BiMo2O7(O3) (P21/m): theory against experiment

Volume
- calculated, r²SCAN+rVV10: 14.05 Å³/atom
- lab: 14.95 Å³/atom (diffraction)